DFT results

formula	space group	system	method	remark	result	measured
monoclinic cesium potassium indium chloride Cs<sub>2</sub>KInCl<sub>4</sub>	Cm	-	PBEsol	-	volume per atom 36.5 Å3/atom	-
monoclinic ordered Sr<sub>0.5</sub>Ca<sub>0.5</sub>Sn<sub>2</sub>	P2/m	-	PBEsol	doubtful	density of states within about 0.2 eV of the Fermi energy 0.147 states/eV per atom	-
Tl4CdHgSi2Se8	P-42m	on the lattice of Tl4CdHgSi2Te8	LDA	-	calculated smallest direct gap 0.900 eV	-
monoclinic MoSn<sub>3</sub>S<sub>6</sub>Se<sub>2</sub>	C2/m	under an applied pressure of 3 GPa	r2SCAN	-	density of states within about 0.4 eV of the Fermi energy 0.457 states/eV per atom	-
monoclinic zirconium palladium ruthenium silicide ZrPd<sub>2</sub>RuSi<sub>4</sub>	Pm	-	MACE-MPA-0 (machine-learned potential)	-	shear modulus (VRH average) 48.59 GPa; E<sub>Hill</sub> 130.0 GPa; isotropic Poisson ratio (VRH) 0.338; polycrystalline P-wave velocity 5.354 km/s; aggregate shear-wave velocity V<sub>S</sub> 2.649 km/s; Debye temperature from elastic constants 355.0 K	-
tetragonal In<sub>5</sub>N<sub>3</sub>As<sub>2</sub>	I4/mmm	-	PET-OMAD-S (machine-learned potential)	-	ΔE<sub>f</sub> 0.39 eV per atom	-
orthorhombic strontium zinc oxide SrZn<sub>2</sub>O<sub>3</sub>	Immm	-	HSEsol	-	calculated bandgap energy 3.01 eV	-
monoclinic yttrium aluminum silicide Y<sub>2</sub>Al<sub>3</sub>Si<sub>2</sub>	C2/m	-	r²SCAN+rVV10	-	density of states within about 0.2 eV of the Fermi energy 0.279 states/eV per atom	-
Mg4Ag2Au4InGa	P2/m	-	PET-OMat-S (machine-learned potential)	-	ΔE<sub>f</sub> -0.40 eV per atom	-
VSnS3Se	Ima2	+2% biaxial strain in the (001) plane	PET-OMat-S (machine-learned potential)	-	E<sub>strain</sub> 2.669 meV atom⁻¹; ⟨σ<sub>∥</sub>⟩ (tension positive) 0.872 GPa	-
cubic Hf<sub>3</sub>SbN	Pm-3m	-	HSE06	-	calculated bandgap energy 0.00 eV	-
tetragonal manganese distannide (MnSn<sub>2</sub>)	I4/mcm	uniaxially strained by +2.4% along [001]	PBEsol	-	strain averaged over the two transverse directions -0.488 %	-
tetragonal intermetallic NiAuIn<sub>4</sub>	P4/mmm	-	SCAN	doubtful: it includes the strain energy of another functional's geometry	ΔE<sub>f</sub> -0.29 eV per atom	-
tetragonal intermetallic Hf<sub>2</sub>RePt	P4/mmm	-	PET-OMAD-S (machine-learned potential)	-	shear modulus (VRH average) 84.44 GPa; E<sub>Hill</sub> 221.2 GPa; elastic stiffness coefficient c<sub>11</sub> 306.0 GPa; elastic stiffness coefficient c<sub>12</sub> 145.5 GPa; elastic stiffness coefficient c<sub>13</sub> 137.5 GPa; elastic stiffness coefficient c<sub>33</sub> 290.0 GPa	-
orthorhombic calcium manganese oxide Ca<sub>2</sub>MnO<sub>3</sub>	Immm	uniaxially strained by +3.6% along [010]	PBEsol+DMFT	-	largest paramagnetic-state d-shell local moment at long times 4.864 Bohr magnetons; largest instantaneous d-shell magnetic moment 4.877 Bohr magnetons	-
monoclinic tin monosulfide (SnS)	P2<sub>1</sub>/m	-	LDA	-	calculated smallest direct gap 0.742 eV	SnS (orthorhombic, Pnma): smallest direct gap = 1.3 eV (bulk)
monoclinic SBN50 (BaSrNb<sub>4</sub>O<sub>12</sub>)	P2/m	+1.2% biaxial strain parallel to (100)	r2SCAN	-	average electron effective mass 0.82 m0	-
SiC2N4	Pn-3m	+3% biaxial strain in the (001) plane	vdW-DF2	doubtful	harmonic mean of the directional hole effective masses 0.942 m0	-
RhPt3	Pm-3m	+2.4% biaxial strain in the (001) plane, other dimensions held	vdW-DF-cx	-	density of states within about 0.2 eV of the Fermi energy 1.926 states/eV per atom; mean Fermi velocity ⟨v<sub>F</sub>⟩ 3.233 10⁵ m/s; E<sub>strain</sub> 29.73 meV atom⁻¹; ⟨σ<sub>∥</sub>⟩ (tension positive) 12.69 GPa	-
tetragonal MgCdRh<sub>8</sub>Zn<sub>4</sub>Sn<sub>2</sub>	I4/mmm	-	HISS	-	volume per atom 14.4 Å3/atom	-
C6H4ClN3	P-1	at 1 GPa	optPBE-vdW	doubtful	harmonic mean of the directional hole effective masses 3.928 m0	-
Gd2B3C2	Cmmm	+0.75% uniaxial strain along [001]	r2SCAN	-	magnetic moment per atom 2.06 μ_B/atom	-
CaMg2As2O8	R-3	-	SevenNet-0 (machine-learned potential)	-	shear modulus (VRH average) 31.51 GPa; E<sub>Hill</sub> 81.17 GPa; elastic stiffness coefficient c<sub>11</sub> 157.9 GPa; elastic stiffness coefficient c<sub>12</sub> 76.64 GPa; elastic stiffness coefficient c<sub>13</sub> 34.10 GPa; elastic stiffness coefficient c<sub>33</sub> 59.94 GPa	-
cubic lead zirconate	Pm-3m	-	LDA	-	average electron effective mass 0.26 m0	-
rhombohedral chromium gallium carbide Cr<sub>5</sub>Ga<sub>2</sub>C<sub>3</sub>	R-3m	-	r2SCAN	-	density of states within about 0.2 eV of the Fermi energy 0.626 states/eV per atom; spin polarisation near the Fermi level 32.70 %; maximum site-projected spin moment 1.966 Bohr magnetons	-
Pb5Sn2Se7	Immm	Immm order with 29% unlike pairs	PBEsol	-	ΔE<sub>f</sub> -0.51 eV per atom	-
rhombohedral manganese ditelluride (MnTe<sub>2</sub>)	R-3m	-1.6% biaxial strain parallel to (0001)	r²SCAN+rVV10	-	magnetic moment per atom 1.05 μ_B/atom	-
Sn<sub>3</sub>S<sub>4</sub>Se<sub>2</sub>	-	nanosheet, ε<sub>biax</sub> = +3% in plane	r2SCAN	-	mean distance to the closest neighbouring atom 2.627 Å; z<sub>max</sub> − z<sub>min</sub> of the atomic positions 3.159 Å; min. Sn–1NN distance 2.584 Å; d<sub>max</sub> from Sn to its first coordination shell 2.738 Å	-
monoclinic ordered Ga<sub>0.5</sub>Al<sub>0.5</sub>N	C2/m	-	LDA	-	calculated smallest direct gap 2.104 eV	-
AsO2	Pmna	at 6 GPa	vdW-DF-C09	-	volume per atom 12.6 Å3/atom	AsO2 (Pnma) at ambient pressure: volume = 13.63 Å³/atom (diffraction)
orthorhombic calcium magnesium chromium selenide CaMg<sub>2</sub>CrSe<sub>4</sub>	Fmmm	-	HSE06	not the ground state	calculated bandgap energy 1.57 eV	-
rhombohedral intermetallic Y<sub>2</sub>Ti<sub>2</sub>Rh<sub>3</sub>	R-3m	-	BEEF-vdW	-	density of states within about 0.2 eV of the Fermi energy 0.704 states/eV per atom	-